tetragonal IrMo<sub>4</sub>Ti<sub>5</sub> in P4/mmm, tetragonal
functional: GGA-PBEsol
average volume per atom: 15.1 Å^3/atom

triclinic C<sub>12</sub>H<sub>4</sub>I<sub>4</sub>O<sub>2</sub>S<sub>4</sub> in P-1, triclinic, -0.5% biaxial strain in the (100) plane
functional: optPBE-vdW
average volume per atom: 17.6 Å^3/atom
lab value: unstrained C12H4I4O2S4 (P-1): volume = 17.76 Å³/atom (300 K, diffraction)

CaAlBr6 in Fm-3m
functional: r2SCAN-L
average volume per atom: 37.5 Å^3/atom

rhombohedral WCrN<sub>2</sub> in R3m, rhombohedral, spins up-up-down
functional: GGA-PBEsol
average volume per atom: 9.3 Å^3/atom

B20 CrGe in P213, at 3 GPa
functional: r²SCAN
remark: doubtful
average volume per atom: 13.6 Å^3/atom

monoclinic AlSc<sub>4</sub>SeS<sub>2</sub> in P2/m, monoclinic
functional: vdW-DF2
average volume per atom: 20.9 Å^3/atom

SnZrSe4 in C2/m
functional: r2SCAN+rVV10
average volume per atom: 26.6 Å^3/atom

cubic In<sub>2</sub>PdRh in Fm-3m, cubic
functional: r²SCAN
average volume per atom: 17.0 Å^3/atom

ZnSnBr6 in R-3
functional: PET-MAD-S 1.6 (machine-learned potential)
average volume per atom: 27.8 Å^3/atom

Cd4ZnO5 in R3m, at 2 GPa
functional: PBEsol+D3
average volume per atom: 14.7 Å^3/atom

tetragonal MnPdSrGe<sub>2</sub> in I-4m2, tetragonal
functional: DFT-LDA
average volume per atom: 18.2 Å^3/atom

tetragonal VNbY<sub>2</sub>O<sub>8</sub> in I-4m2, tetragonal, +0.5% biaxial strain in the (110) plane
functional: r²SCAN
average volume per atom: 14.0 Å^3/atom

trigonal CdLiLaAs<sub>2</sub> in P3m1, trigonal
functional: HSE
average volume per atom: 24.0 Å^3/atom

orthorhombic PbZnCu<sub>2</sub>S<sub>4</sub> in Ama2, orthorhombic
functional: r²SCAN
average volume per atom: 20.6 Å^3/atom

rhombohedral BiLi<sub>2</sub>TlCl<sub>6</sub> in R-3, rhombohedral
functional: r²SCAN
remark: doubtful
average volume per atom: 29.0 Å^3/atom

trigonal Al<sub>4</sub>Ga<sub>4</sub>Se<sub>7</sub>S in P3m1, trigonal, at 4.5 GPa
functional: PET-MAD-S 1.6+D3(BJ) (machine-learned potential)
average volume per atom: 21.9 Å^3/atom

Hf2V3Rh in R-3m, -0.5% biaxial strain in the (0001) plane
functional: r²SCAN
average volume per atom: 16.0 Å^3/atom

monoclinic zirconium triselenide in P2<sub>1</sub>/m, monoclinic, +2% biaxial strain in the (001) plane
functional: GFN1-xTB (tight binding)
average volume per atom: 22.5 Å^3/atom
lab value: unstrained ZrSe3 (P21/m): volume = 23.74 Å³/atom (diffraction)

NaSrFe2F7 in Imma
functional: PBE+U
average volume per atom: 14.3 Å^3/atom

triclinic C<sub>10</sub>H<sub>6</sub>N<sub>2</sub>O<sub>4</sub> in P-1, triclinic, at 4.5 GPa
functional: optPBE-vdW
average volume per atom: 8.6 Å^3/atom
lab value: C10H6N2O4 (P-1) at ambient pressure: volume = 10.78 Å³/atom (diffraction)

tetragonal BiCu<sub>3</sub>O<sub>4</sub> in I-42m, tetragonal
functional: r²SCAN
average volume per atom: 11.7 Å^3/atom

rhombohedral Y<sub>3</sub>SbO<sub>6</sub> in R-3, rhombohedral
functional: vdW-DF2
average volume per atom: 16.2 Å^3/atom

Sb in P63/mmc
functional: AM05
average volume per atom: 26.0 Å^3/atom
lab value: volume = 25.11 Å³/atom (diffraction)

monoclinic Sn<sub>3</sub>MoS<sub>6</sub>Se<sub>2</sub> in C2/m, monoclinic, at 2 GPa
functional: GGA-PBEsol
average volume per atom: 22.2 Å^3/atom